First-principles data

r²SCAN run on Pb2GaHg2Pt(11-20) slab (space group R-3m), 4.7 Å film finished: electron work function = 3.90 eV
GGA-PBEsol run on CsCl-type CuY finished: cell parameter a = 3.424 Å, crystallographic density D_x = 6.304 g cm⁻³, mean distance to the closest neighbouring atom = 2.966 Å, minimum atomic pair distance r_min = 2.966 Å; vs experimental value: a = 3.477 Å (300 K)